Computed values

DFT (PBEsol) run on magnesium orthovanadate (Cmce), Ge dopant on a vanadium site, 1 in 4 finished: net spin magnetisation per cell = 1 μ_B, largest local spin magnetic moment μ_spin = 0.261 μ_B
r2SCAN meta-GGA run on Ti4Ir3 (P63/m), neutral antisite Ir on the Ti sublattice (next to 5 Ir and 7 Ti), 28-atom cell, Ti-rich finished: formation energy = 1.61 eV
optB88-vdW run on W2MoTe6 (P-6m2), Bi dopant on a Mo site, 1 in 4 (remark: doubtful: the moment doesn't fit the electron count, so bands are partly filled on this k-mesh) finished: calculated gap between the highest occupied and lowest unoccupied levels = 0.000 eV
HSE06 hybrid DFT run on Ca2ZrPd9 (P4/mmm), neutral antisite Zr on the Ca sublattice, 24-atom cell, from the pure elements (remark: doubtful: it includes the strain energy of another functional's geometry) finished: formation energy = -1.55 eV
DFT (PBEsol) run on hexagonal delafossite ScCuO2, Re dopant on a Sc site, 12.5% Re (remark: doubtful) finished: calculated largest gap near EF = 0.726 eV [experimental value: undoped ScCuO2 (phase not stated): optical gap 3.3 eV]
HISS run on YCuSi (P4/nmm) finished: density of electronic states g(E) within roughly 0.4 eV on either side of the Fermi level = 0.225 states/eV per atom
HSE06 hybrid DFT run on La3Pd3Ge, (010) film, about 9 Å thick (on the ordered crystal's own axes), with Sc for the outermost La finished: density of electronic states g(E) within roughly 0.2 eV on either side of the Fermi level = 0.585 states/eV per atom
DFT (PBEsol) run on NbSn2 (I4/mmm) finished: average volume per atom = 20.3 Å3/atom [experimental value: NbSn2 (Fddd): volume 22.12 Å³/atom (diffraction)]
r2SCAN+rVV10 run on SrPb2O2Cl2 (C2/m), nanosheet, 3 layers finished: cleavage energy Ecl = 0.33 J m-2
MACE-MPA-0 (machine-learned potential) run on B2Al8P2SbAs7 (Pm) finished: formation energy per atom = -0.24 eV/atom
r2SCAN+SOC run on La3PdAl3Si2 (P31m), neutral interstitial N, 27-atom cell, from the pure elements finished: formation energy = -1.81 eV
SOGGA run on dibarium nitride (R-3m), (10-11) surface, 10.1 Å film finished: vacuum work function = 2.02 eV
r2SCAN meta-GGA run on double perovskite Sr2CeIrO6 (remark: doubtful) finished: average volume per atom = 14.1 Å3/atom [experimental value: volume 14.07 Å³/atom (diffraction)]
SCAN+rVV10 run on Zr6SiSb2 (P31m), Ta dopant on a Zr site (12-fold site), 1 in 18 finished: density of electronic states g(E) within roughly 0.4 eV on either side of the Fermi level = 0.684 states/eV per atom
HSE06 hybrid DFT run on Sc3Au2Cu (P4/mmm), (110) surface, 7.0 Å film finished: calculated band gap = 0.00 eV
HISS+SOC run on IrInO4 (P2/c), (0 0 1) surface, 10.6 Å film finished: ionisation energy = 7.66 eV
r2SCAN-L run on Pt5PdTe12 (C2/m), neutral Te vacancy defect (site 3 of 4), 36-atom cell, from the pure elements (remark: doubtful: it includes the strain energy of another functional's geometry) finished: formation energy = 1.46 eV
r2SCAN meta-GGA run on CdHg2S3 (Cm) finished: calculated largest gap near EF = 0.374 eV, calculated gap between the highest occupied and lowest unoccupied levels = 0.374 eV
MACE-MPA-0 (machine-learned potential) run on TlInB2O6 (R-3) finished: average volume per atom = 11.4 Å3/atom
r2SCAN meta-GGA run on PdSn, (110) film, about 10 Å thick finished: vacuum work function = 4.46 eV
HSE06 hybrid DFT run on ordered CdSe0.6Te0.4 (Imm2) finished: formation energy per atom = -0.68 eV/atom
r2SCAN meta-GGA run on YIrGe (Pnma), (0 1 0) surface, 8.5 Å film finished: calculated band gap = 0.00 eV
TM run on MgIn3Sn2, (010)-oriented slab, about 14 Å thick (on the ordered crystal's own axes), with Ge for the outermost Sn (remark: doubtful) finished: density of electronic states g(E) within roughly 0.2 eV on either side of the Fermi level = 0.447 states/eV per atom
r2SCAN meta-GGA run on TiV3In2 (Amm2) finished: average volume per atom = 16.4 Å3/atom
HISS run on AuIn8 (I4/mmm), (1 1 0) surface, 13.9 Å film finished: calculated band gap = 0.00 eV
r2SCAN+rVV10 run on Sc4FeGa3 (P4/mmm), (1 1 0) surface, 6.8 Å film finished: net magnetic moment μ = 0.08 Bohr magnetons per atom
N12 run on TiVNi2Si4 (I4/mmm) finished: density of electronic states g(E) within roughly 0.4 eV on either side of the Fermi level = 0.630 states/eV per atom
mTASK run on Pd2OCl2 (I41/amd), N substituting for O, 25% N finished: net spin magnetisation per cell = 1 μ_B, largest local spin magnetic moment μ_spin = 0.147 μ_B
r2SCAN meta-GGA run on indium sesquioxide (Pbcn), (0 1 0) surface, 8.3 Å film finished: mean NN distance = 2.106 Å, distance between the top and bottom atomic planes of the slab = 7.727 Å, min. internuclear distance = 2.018 Å
DFT (PBEsol) run on LaYScAlO6 (R3) (remark: doubtful) finished: conduction-band effective mass = 0.97 m_0
r2SCAN meta-GGA run on Mo6Cr7 (R-3m), Ta dopant on a Mo site (8-fold site), 1 in 24 finished: density of electronic states g(E) within roughly 0.4 eV on either side of the Fermi level = 1.038 states/eV per atom
r2SCAN meta-GGA run on Pd5CuGa6 (Cmmm), (0 1 0) surface, 19.5 Å film finished: mean NN distance = 2.612 Å, distance between the top and bottom atomic planes of the slab = 17.66 Å, min. internuclear distance = 2.553 Å